Calculated properties

| Compound | Symmetry | System | measured | Method | Remark | Result |
|---|---|---|---|---|---|---|
| Cu2Al3 | P-3m1 | neutral C interstitial, 30-atom cell | - | PBE | - | largest displacement of a host atom 0.390 angstrom |
| ReW2O9 | P-3m1 | - | - | r²SCAN | - | volume per atom 13.6 Å³ per atom |
| orthorhombic ordered Hf0.25Zr0.75O2 | Pmm2 | substitutional Nb impurity at the Zr site (Nb_Zr) (site 2 of 2), substituted fraction x = 1/12 | - | PBE | doubtful | largest local spin magnetic moment μ_spin 0.444 Bohr magnetons |
| trigonal In5GaN6 | P3m1 | neutral N vacancy defect (Vac_N) (site 6 of 6), relative to the pure elements, supercell of 36 atoms | - | MACE-MPA-0 (machine-learned potential) | - | ΔE_f 1.49 eV |
| MnP-type nickel monosilicide | - | - | a = 5.186, b = 3.331 Å (orthorhombic Pnma, Pnma setting, powder XRD, on the paper's own axes) | PBE | - | lattice parameter a 5.157 angstrom; length of lattice vector b 3.384 angstrom; c lattice constant 5.599 angstrom |
| rhombohedral WIr3O8 | R-3 | - | - | SevenNet-0 (machine-learned potential) | - | second-order elastic constant C44 89.43 GPa; ν_H 0.374 |
| monoclinic ordered MoS0.5Se1.5 | C2/m | - | - | PBE+D3(BJ) | - | lattice parameter a 25.77 angstrom; length of lattice vector b 3.243 angstrom; c lattice constant 5.613 angstrom; density 6.675 g/cm^3; mean NN distance 2.463 angstrom; conventional unit-cell parameter β 102.1 degrees |
| rhombohedral zinc silicon nitride | R3m | - | - | SevenNet-l3i5 (machine-learned potential) | - | enthalpy of formation -0.52 eV/atom |
| trigonal GeSSe | P3m1 | - | - | LDA | - | D(E) averaged from about 0.4 eV below to about 0.4 eV above E_F 0.252 states/eV per atom |
| monoclinic TaWSe4 | C2/m | - | - | SevenNet-0 (machine-learned potential) | doubtful: it includes the strain energy of another functional's geometry | enthalpy of formation -0.70 eV/atom |
| BaSnF4 | P4/nmm | sheet, 2 layers | - | PBE+D3(BJ) | - | cleavage energy E_cl 0.28 J/m² |
| chalcopyrite zinc tin phosphide | I-42d | (110) slab, 6.0 Å slab | ZnSnP2 (I-42d): ionisation energy 5.2 eV | PBEsol | - | ionization potential 5.18 eV |
| Sn2SSe3 | Pc | sheet, 2 layers | - | optB88-vdW | doubtful | electron effective mass m* 0.32 m_e |
| pyrite-type palladium diselenide | - | (100) slab, 6.2 Å slab | - | PBE | - | surface energy γ 0.18 J/m² |
| CuPt-ordered GaP0.5As0.5 | - | (11-20) slab, 8.0 Å slab | - | PBE | - | surface energy γ 0.62 J/m² |
| tetragonal RbInS2 | I-42d | (110) slab, 7.8 Å slab | - | vdW-DF-C09 | doubtful: it includes the strain energy of another functional's geometry | surface energy γ 0.49 J/m² |
| trigonal ordered Ge0.5SiSn0.5C | P3m1 | substitutional B impurity at the Ge site (B_Ge), substituted fraction x = 1/4 | - | PBEsol | - | D(E) averaged from about 0.4 eV below to about 0.4 eV above E_F 0.094 states/eV per atom |
| trigonal MnCoS2 | P-3m1 | - | - | PBEsol | - | D(E) averaged from about 0.4 eV below to about 0.4 eV above E_F 0.639 states/eV per atom; spin polarization near the Fermi level 6.10 %; largest local spin magnetic moment μ_spin 2.462 Bohr magnetons |
| hexagonal TaMoC2 | P-6m2 | (11-20) slab, 7.4 Å slab | - | r²SCAN | - | D(E) averaged from about 0.2 eV below to about 0.2 eV above E_F 0.554 states/eV per atom |
| trigonal ordered ZnSe0.5Te0.5 | P3m1 | - | - | PBE | - | volume per atom 26.6 Å³ per atom |
| hexagonal WSeTe | P63mc | nanosheet, 4-layer-thick film | - | r²SCAN+D3(BJ) | doubtful | EA 5.49 eV |
| monoclinic ordered Na0.5Li0.5Pd3 | C2/m | substitutional Pt impurity at the Pd site (Pt_Pd) (next to 3 Li, 1 Na and 8 Pd), biaxial ε_∥ = +2% on (001) ≡ {101}_tet, 16.7% Pt | - | PBEsol | - | D(E) averaged from about 0.4 eV below to about 0.4 eV above E_F 0.978 states/eV per atom |
| monoclinic GaIn2B5N8 | Pm | - | - | r²SCAN | doubtful | total (electronic + ionic) dielectric constant 12.8 |
| Ag | C2/m | (100) surface, 10.3 Å film | Ag (Fm-3m): mean surface energy 1.14 J/m² | EAM (force field) | - | surface energy γ 1.08 J/m² |
| cubic ordered PtAl0.25Ga1.75 | P-43m | - | - | r²SCAN | doubtful | D(E) averaged from about 0.4 eV below to about 0.4 eV above E_F 0.312 states/eV per atom |
| trigonal Re3WS6Se2 | P3m1 | - | - | PBE+D3(BJ) | doubtful: the cell and its end members may not have kept one structure | ΔE_mix vs. P3m1 W2S3Se and P3m1 Re2S3Se 15.38 meV/atom |
| trigonal ordered Ga0.5Al0.5N | P3m1 | (11-20) slab, 9.4 Å slab | - | HSE06@PBE | - | ionization potential 6.72 eV |
| hexagonal ordered Ta0.5Nb0.5N | P-6m2 | substitutional Bi impurity at the Nb site (Bi_Nb) (site 1 of 2), substituted fraction x = 1/12 | - | LDA | doubtful | net spin magnetic moment per cell 0.000 Bohr magnetons |
| rhombohedral PbHfNP | R3m | nanosheet, 1-layer | - | PBEsol | - | D(E) averaged from about 0.2 eV below to about 0.2 eV above E_F 0.356 states/eV per atom |
| LiPd2Sb | Fm-3m | (110) surface, 9.0 Å film | - | PBE | - | D(E) averaged from about 0.2 eV below to about 0.2 eV above E_F 0.509 states/eV per atom |
| WC-type niobium nitride | P-6m2 | substitutional S impurity at the N site (S_N), 5.56% S-doped | - | PBEsol | - | D(E) averaged from about 0.4 eV below to about 0.4 eV above E_F 0.114 states/eV per atom |
| PtNiGeSi | Pmn21 | (100) surface, 5.3 Å film | - | r²SCAN | - | vacuum work function 4.63 eV |